Computed values

At the PBE0 level, Gd2O3 in Ia-3 shows a magnetic moment of 2.8 μ_B/atom.

At the r²SCAN level, ordered Hf0.25Zr0.5Ti0.25N in No. 12 (uniaxial ε_[001] = +2%, ε_⊥ = 0) shows a near-Fermi-level density of states (DOS, window half-width ≈ 0.2 eV) of 0.373 states/eV per atom, a strain energy per atom of 5.991 meV atom⁻¹ and an applied uniaxial stress (σ > 0 for tension) of 8.508 GPa.

At the GGA-PBEsol level, LaBi2O4Cl in P4/mmm shows a density of 7.819 g/cm3, an average nearest-neighbor distance of 2.414 Å, an a-axis length of 3.934 Å, a c-axis length of 9.006 Å and a ⟨d_NN⟩ (La site, 8-fold coordination) of 2.476 Å. Experiment gives LaBi2O4Cl (P4/mmm) a = 3.955, c = 9.127 Å (X-ray and neutron powder diffraction).

According to GGA-PBEsol, SnPtS3Se in No. 46 has a volume per atom of 23 Å3/atom.

At the SevenNet-0 (machine-learned potential) level, GaScO3 in R32 shows a G_H of 76.39 GPa, a Hill-averaged Young's modulus of 202.1 GPa, a C11 of 315.5 GPa, a C12 of 154.4 GPa, a C13 of 127.2 GPa and a C33 of 271.9 GPa.

At the GGA-PBE level, ordered Mg0.25Cd0.125Zn0.625O in No. 160 ((0001)-plane biaxial strain: +1.5%) shows a strain along the (0001) plane normal of -1.090 %.

According to non-SCC DFTB (tight binding), 4H-carborundum (remark: without LO-TO splitting) has a highest-frequency Γ mode without LO–TO splitting of 800 1/cm. Measurements on SiC (3-layer polytype, F-43m) find a highest zone-centre phonon of 795 cm⁻¹ (Raman).

According to PET-OMat-S (machine-learned potential), Ba3Si in P63/mcm (remark: doubtful: it includes the strain energy of another functional's geometry) has a heat of formation of -0.1 eV per atom.

According to GGA-PBE, MoW2N3 in No. 139 (remark: without LO-TO splitting) has a highest-frequency Γ mode without LO–TO splitting of 621 1/cm.

According to GGA-PBEsol, RbSn2AsBr2 in No. 187 has a lowest zone-centre optic mode frequency (negative when imaginary) of 43.42 1/cm.

At the SevenNet-0 (machine-learned potential) level, SrCaVO4 in I4mm (-2.4% uniaxial strain along [001]) shows a volume per atom of 13 Å3/atom.

At the PET-OMat-S (machine-learned potential) level, ZnNi3O4 in No. 166 (under biaxial strain of +2% in the (0001) plane, other dimensions fixed) shows a strain energy per atom of 10.35 meV atom⁻¹ and an avg. in-plane stress (+ = tension) of 8.110 GPa.

According to GGA-PBE, InAlSb2 in P-4m2 (remark: doubtful) has a lowest zone-centre optic mode frequency (negative when imaginary) of 32.80 1/cm.

According to GGA-PBE, c-boron nitride ((001)-plane biaxial strain: -2%) has a strain energy per atom of 13.71 meV atom⁻¹ and an avg. in-plane stress (+ = tension) of -18.84 GPa.

At the GGA-PBEsol level, YBaCuFeO5 in P4mm shows an a-axis length of 3.856 Å, a c-axis length of 7.543 Å, a density of 6.303 g/cm3 and an average nearest-neighbor distance of 2.059 Å. Experiment gives it a = 3.86, c = 7.64 Å.

At the GGA-PBEsol level, LiPTeO6 in No. 74 shows a heat of formation of -1.5 eV per atom.